Crystal & Space group & System & Theory & Remark & Result & measured \\
\hline
orthorhombic Cu₂Rh & Cmcm & - & AM05 & - & formation energy per atom 0.09 eV atom⁻¹ & - \\
tetragonal NiPt₂Mg & P4/mmm & moments aligned ferromagnetically & mBEEF & - & total magnetic moment per atom 0.30 μB per atom & - \\
tetragonal Co₃Fe₂Mn₅ & P4/mmm & - & PBEsol+DMFT & - & calculated band gap 0.00 eV & - \\
cubic PdMnFe₂ & Fm3̄m & under 5 GPa & SevenNet-l3i5 (machine-learned potential) & - & volume per atom 12.2 Å³/atom & - \\
orthorhombic GeH₂ClI & Pna2₁ & - & rVV10 & - & volume per atom 23.1 Å³/atom & - \\
Mn7Ru & I4/mmm & - & PBEsol & - & formation energy per atom 0.01 eV atom⁻¹ & - \\
tetragonal Al₅AgCo₄ & P4/mmm & - & PBEsol & - & volume per atom 12.2 Å³/atom & - \\
monoclinic SrRaSTe & Cm & - & OFR2 & - & directionally averaged hole effective mass (harmonic mean) 0.509 m_e & - \\
monoclinic Cs₂H₂Te & C2/c & (010)-plane biaxial strain: +2%, cell clamped out of plane & HSE06 & - & effective mass of electrons 0.63 m_e & - \\
monoclinic ordered Cs₀.₅Li₀.₅O & C2/c & - & SevenNet-l3i5 (machine-learned potential) & doubtful: it relaxed to a cell whose proportions differ from the given one's by over 8% & lowest zone-centre optic mode frequency (negative when imaginary) 31.61 cm-1 & - \\
AgAuZnSiS4 & I-4 & - & PBEsol & - & effective mass of electrons 0.15 m_e & - \\
rhombohedral Cu₂Pt₃Rh₂ & R3m & under 16 GPa & PET-MAD-S 1.6 (machine-learned potential) & - & volume per atom 13.1 Å³/atom & - \\
tetragonal AgRb₂F₅ & P4/mmm & - & PBEsol & - & DOS within ~0.2 eV of EF 0.659 states/eV per atom & - \\
monoclinic Au₂Pd₆Re & C2/m & - & PBEsol & - & volume per atom 14.9 Å³/atom & - \\
monoclinic gold(III) chloride & P2₁/c & +1.5% (001) biaxial strain & PET-MAD-S 1.6+D3(BJ) (machine-learned potential) & - & energy difference ΔE with respect to the unstrained lattice 0.553 meV atom⁻¹; mean biaxial stress (tension positive) 0.225 GPa & - \\
B20 PtAl & P213 & - & MS2 & - & calculated band gap 0.00 eV & band gap 0 eV (cubic chiral B20 (FeSi type), metallic, no gap) \\
HfTi2PdNi3As4 & Pm & - & rev-vdW-DF2 & - & DOS within ~0.4 eV of EF 0.412 states/eV per atom & - \\
KBe2BO3Cl2 & R32 & - & r²SCAN & - & formation energy per atom -2.57 eV atom⁻¹ & - \\
tetragonal CuFeTa₂ & P4/mmm & - & HSE06 & - & total magnetic moment per atom 0.34 μB per atom & - \\
monoclinic Mo₃TiGe₈ & Pm & - & r²SCAN & - & DOS within ~0.4 eV of EF 0.383 states/eV per atom & - \\
Sn4Hg2S3Te3 & Pm & at 4 GPa & HSE06 & - & longest center-to-vertex distance in the Hg coordination polyhedron 2.465 Å; relative volume variation -8.015 % & - \\
monoclinic ordered Ga₀.₄Al₀.₆P & Cm & under uniaxial strain of -1.5% in the [100] direction & PBEsol & - & onset energy of strong light absorption (abs. coeff. 10/μm) 2.993 eV; reflectance at 589 nm 31.36 %; refractive index at 589 nm 3.546; extinction coefficient at 589 nm 0.005; refractive index at 193 nm 1.223; extinction coefficient at 193 nm 2.795 & - \\
rhombohedral In₂Li₃ & R3̄m & - & r²SCAN & - & DOS within ~0.2 eV of EF 0.199 states/eV per atom & - \\
tetragonal ZnAgGd₂ & P4/mmm & -1% (001) biaxial strain & SevenNet-0 (machine-learned potential) & - & volume per atom 24.0 Å³/atom & - \\